Calculated properties

1. O1 P2 Sc6 (P2₁/c, #14): r2SCAN average volume per atom 18 A^3/atom
2. Sr3PdP4 (Immm): r2SCAN average volume per atom 25 A^3/atom
3. antimony pentafluoride (C2/c, #15): r2SCAN+rVV10 average volume per atom 14 A^3/atom
4. Ge1 In1 Pt2 (Pmmn, #59): r2SCAN average volume per atom 19 A^3/atom
5. C1 Mg23 Pr6 (Fm3̄m, #225): r2SCAN average volume per atom 25 A^3/atom; vs experiment: volume = 25.36 Å³/atom (298 K, diffraction)
6. CeDyS3 (P21/m): r2SCAN average volume per atom 23 A^3/atom; vs experiment: CeDyS3 (Pnma): volume = 22.15 Å³/atom (diffraction)
7. C22H18N4O6 (P-1): r2SCAN+rVV10 average volume per atom 9 A^3/atom
8. Tl2CdI2F2 (I4/mmm): r2SCAN+rVV10 average volume per atom 26 A^3/atom
9. B2 In1 Mg2 Rh5 (P4/mbm, #127): r2SCAN average volume per atom 13 A^3/atom
10. magnesium arsenate (P2₁/c, #14): r2SCAN average volume per atom 13 A^3/atom
11. Se3 Tl3 Yb1 (P2₁/m, #11): r2SCAN+rVV10 average volume per atom 31 A^3/atom
12. La6 Rh1 Sb2 (P6̄2m, #189): r2SCAN+rVV10 average volume per atom 31 A^3/atom
13. Bi1 P1 Sn1 Sr2 (P2₁/m, #11): r2SCAN+rVV10 average volume per atom 34 A^3/atom
14. Rb2Zn3F8 (C2/m): r2SCAN average volume per atom 16 A^3/atom
15. Ba3Pd (Imm2): r2SCAN+rVV10 average volume per atom 47 A^3/atom
16. Fe1 Mn2 Zn1 (P4mm, #99): r2SCAN average volume per atom 14 A^3/atom
17. In3 Sc2 Y1 (P4/mmm, #123): r2SCAN average volume per atom 24 A^3/atom
18. Cu1 Ni1 S1 Se1 (R3m, #160): r2SCAN average volume per atom 18 A^3/atom
19. Co1 Cu3 Pt12 (P4/mmm, #123): r2SCAN average volume per atom 14 A^3/atom
20. Au1 Pd2 Zn6 (P6̄2m, #189): r2SCAN average volume per atom 15 A^3/atom
21. PbEuI4 (C2/m): r2SCAN+rVV10 average volume per atom 43 A^3/atom
22. Tb4PdGa12 (Im-3m): r2SCAN average volume per atom 19 A^3/atom
23. alpha′-europium orthosilicate: r2SCAN average volume per atom 14 A^3/atom; vs experiment: volume = 14.10 Å³/atom (diffraction)
24. CuAg2Zn8 (C2/m): r2SCAN average volume per atom 14 A^3/atom